Calculated properties

Within MACE-MPA-0 (machine-learned potential), InO$_6$PPb$_2$ in P4/mmm is found to have a G$_{Hill}$ of 55.86 GPa, a Hill-averaged Young's modulus of 146.1 GPa, an elastic constant C$_{11}$ of 216.5 GPa, an elastic constant C$_{12}$ of 102.9 GPa, an elastic constant C$_{13}$ of 79.13 GPa and an elastic constant C$_{33}$ of 191.2 GPa.

Within MACE-MPA-0+D3(BJ) (machine-learned potential), Ba$_2$O$_9$Sn$_3$Sr in Cmmm is found to have a G$_{Hill}$ of 86.39 GPa, a Hill-averaged Young's modulus of 215.4 GPa, a ν$_H$ of 0.247, a polycrystalline P-wave velocity of 6.164 km/s, a v$_t$ (polycrystal) of 3.574 km/s and a Debye temperature derived from elastic moduli of 488.6 K.

Cu2O in Pn-3m was studied in revPBE, where its G$_{Hill}$ equals 4.04 GPa, its Hill-averaged Young's modulus equals 11.96 GPa, its elastic constant C$_{11}$ equals 104.1 GPa, its elastic constant C$_{12}$ equals 96.22 GPa and its elastic constant C$_{44}$ equals 4.12 GPa. Measurements on it find a shear modulus of 10.3 GPa (single crystal, ultrasonic), a Young's modulus of 30.12 GPa, a C11 of 116.5 GPa (pulse-echo), a C12 of 105 GPa (cuprite, simple cubic, quoted earlier experiment) and a C44 of 10.9 GPa (cubic).

Within MACE-MPA-0 (machine-learned potential), CsCl-type HfRu is found to have a G$_{Hill}$ of 88.25 GPa, a Hill-averaged Young's modulus of 230.2 GPa, an elastic constant C$_{11}$ of 344.7 GPa, an elastic constant C$_{12}$ of 121.8 GPa, an elastic constant C$_{44}$ of 75.45 GPa and a ν$_H$ of 0.304.

epsilon-Fe was studied in PET-OMat-S (machine-learned potential), where its G$_{Hill}$ equals 130.1 GPa, its Hill-averaged Young's modulus equals 322.5 GPa and its energy relative to bcc equals 58.34 meV per atom. In experiments on Fe (Im-3m), the shear modulus is 81.6 GPa (293 K, soft) and the Young's modulus is 197 GPa (refined iron).

Within MACE-MPA-0+D3(BJ) (machine-learned potential), BAl2As2Sb in Imm2 is found to have a G$_{Hill}$ of 32.62 GPa and a Hill-averaged Young's modulus of 86.97 GPa.

Within PET-MAD-S 1.6 (machine-learned potential), CdHgS2 in P4/mmm is found to have a G$_{Hill}$ of 27.25 GPa, a Hill-averaged Young's modulus of 72.87 GPa, an elastic constant C$_{11}$ of 112.7 GPa, an elastic constant C$_{12}$ of 51.98 GPa, an elastic constant C$_{13}$ of 58.02 GPa and an elastic constant C$_{33}$ of 108.9 GPa.

Within PET-OMAD-S (machine-learned potential), CNb in P6$_3$/mmc is found to have a G$_{Hill}$ of 154.5 GPa, a Hill-averaged Young's modulus of 390.9 GPa, an elastic constant C$_{11}$ of 460.4 GPa, an elastic constant C$_{12}$ of 119.8 GPa, an elastic constant C$_{13}$ of 197.6 GPa and an elastic constant C$_{33}$ of 588.8 GPa. In experiments on CNb (Fm-3m), the shear modulus is 198 GPa (room-temperature experiment of Brown et al. 1966) and the Young's modulus is 580 GPa.

Within MACE-MPA-0 (machine-learned potential), TiTaIr4 in F-43m is found to have a G$_{Hill}$ of 93.91 GPa, a Hill-averaged Young's modulus of 252.7 GPa, an elastic constant C$_{11}$ of 367.7 GPa, an elastic constant C$_{12}$ of 224.2 GPa and an elastic constant C$_{44}$ of 112.5 GPa.

4H-Ag in P6$_3$/mmc was studied in GFN1-xTB (tight binding), where its G$_{Hill}$ equals 25.39 GPa, its Hill-averaged Young's modulus equals 70.85 GPa, its elastic constant C$_{11}$ equals 146.4 GPa, its elastic constant C$_{12}$ equals 98.69 GPa, its elastic constant C$_{13}$ equals 90.56 GPa and its elastic constant C$_{33}$ equals 160.1 GPa. Experiment gives Ag (Fm-3m) a Young's modulus of 83 GPa (polycrystal, annealed, commercial purity). Experiment gives Ag (fcc, Fm-3m) a shear modulus of 28 GPa.

HgMn$_2$Si in P4/mmm was studied in PET-OMat-S (machine-learned potential), where its G$_{Hill}$ equals 39.61 GPa, its Hill-averaged Young's modulus equals 106.2 GPa, its ν$_H$ equals 0.340, its polycrystalline P-wave velocity equals 4.067 km/s, its v$_t$ (polycrystal) equals 2.002 km/s and its Debye temperature derived from elastic moduli equals 276.2 K.

Within SevenNet-0 (machine-learned potential), NWZr in P3m1 is found to have a G$_{Hill}$ of 68.21 GPa, a Hill-averaged Young's modulus of 184.1 GPa, an elastic constant C$_{11}$ of 298.1 GPa, an elastic constant C$_{12}$ of 146.8 GPa, an elastic constant C$_{13}$ of 157.2 GPa and an elastic constant C$_{33}$ of 314.0 GPa.

Within PET-MAD-S 1.6 (machine-learned potential), Mg$_3$SSe$_2$ in P$\bar{3}$m1 is found to have a G$_{Hill}$ of 48.18 GPa, a Hill-averaged Young's modulus of 117.5 GPa, an elastic constant C$_{11}$ of 134.8 GPa, an elastic constant C$_{12}$ of 37.63 GPa, an elastic constant C$_{13}$ of 36.79 GPa and an elastic constant C$_{33}$ of 135.8 GPa.

Al$_2$C$_5$Ta$_3$ in C2/m was studied in PET-MAD-S 1.6 (machine-learned potential), where its G$_{Hill}$ equals 196.1 GPa, its Hill-averaged Young's modulus equals 475.8 GPa, its ν$_H$ equals 0.213, its polycrystalline P-wave velocity equals 7.208 km/s, its v$_t$ (polycrystal) equals 4.351 km/s and its Debye temperature derived from elastic moduli equals 653.4 K.

Within MACE-MPA-0 (machine-learned potential), GeO$_3$Zr in Pm$\bar{3}$m is found to have a G$_{Hill}$ of 39.68 GPa, a Hill-averaged Young's modulus of 109.7 GPa, an elastic constant C$_{11}$ of 278.2 GPa, an elastic constant C$_{12}$ of 94.74 GPa, an elastic constant C$_{44}$ of 20.83 GPa and a ν$_H$ of 0.383.

La$_2$LuO$_6$Y in P3m1 was studied in SevenNet-l3i5 (machine-learned potential), where its G$_{Hill}$ equals 23.98 GPa, its Hill-averaged Young's modulus equals 67.64 GPa, its elastic constant C$_{11}$ equals 198.3 GPa, its elastic constant C$_{12}$ equals 136.8 GPa, its elastic constant C$_{13}$ equals 89.41 GPa and its elastic constant C$_{33}$ equals 145.3 GPa.